Simulation summary

Q: What does PBEsol give for Sb substituting for Pb (site 1 of 3) in PbGe (P3m1) (1 in 12)?
A: The a is 3.894 Å, the unit-cell edge length c is 11.89 Å, the average bond length at the dopant site (13 nearest neighbors) is 3.523 Å and the ΔV/V (per-atom volumes) is -0.832 %.

Q: What does PBE give for breithauptite (NiSb)?
A: The atomic volume is 17.6 Å³ per atom.
Measurements on it find a volume of 17.22 Å³/atom (diffraction).

Task: estimate the PBEsol+D3 result for a substitutional indium impurity at the gallium site in beta-GaSe (1 of 16 replaced) (remark: doubtful).
Answer: theoretical maximum bandgap in the neighbourhood of the Fermi energy 0.795 eV
Experiment gives undoped GaSe (P63/mmc) a band gap of 2.0 eV.

Q: What does HSE06@PBE give for a freestanding sheet of 2H-WTe2 (number of layers: 4) (remark: doubtful: the step to a band edge, which was taken from another method's bands, may not hold here)?
A: The EA is 3.39 eV.